- δ′-Ti2N (space group I41/amd): TM formation energy -1.37 eV per atom; vs measured: Ti2N (P42/mnm): formation enthalpy = -397.4 kJ/mol, or -1.373 eV/atom (handbook value quoted as experimental)
- cubic CdSe (space group Fm-3m, no. 225), -1% biaxial strain in the (001) plane: PET-OMat-S (machine-learned potential) volume 23.4 Å³ per atom; vs measured: unstrained CdSe (P63mc): volume = 28.05 Å³/atom (diffraction)
- monoclinic ordered Si0.5Ge0.5O2 (space group Cm, no. 8): HSE06 hybrid DFT mean distance from Si to its 4 nearest neighbours 1.616 Å, mean distance from Ge to its 4 nearest neighbours 1.732 Å
- rhombohedral SrCdAsI (space group R-3m, no. 166): r²SCAN+D3(BJ) (remark: without LO-TO splitting) highest zone-center phonon 184 cm⁻¹
- trigonal ordered Cd0.375Hg0.25Zn0.375S (space group P3m1, no. 156), at 1.5 GPa: HSE06 hybrid DFT lowest optical phonon at the zone centre (negative if imaginary) 18.42 cm⁻¹
- tetragonal Co2B (space group I4/mcm, no. 140): AM05+SOC calculated band gap 0.00 eV; vs measured: band gap = 0 eV (a metal, no gap)
- FeIrCu2 (space group P4mm): TM (remark: not the ground state) calculated band gap 0.00 eV
- trigonal ScYN2 (space group P-3m1, no. 164): r2SCAN meta-GGA (remark: without LO-TO splitting) highest zone-center phonon 617 cm⁻¹
- WRh3 (space group P63/mmc): HSE06 hybrid DFT formation energy -0.35 eV per atom
- rhombohedral Cd3BeS2Se2 (space group R3m, no. 160): GGA-PBEsol (remark: without LO-TO splitting) highest zone-center phonon 587 cm⁻¹
- Cs2K2Cd4AsP3 (space group Cm), at 2 GPa: CAM-B3LYP calculated smallest direct gap 3.340 eV
- rhombohedral CaZrO3 (space group R-3, no. 148): HSE06 hybrid DFT (remark: doubtful) hole mass (harmonic mean over directions) 2.375 m_e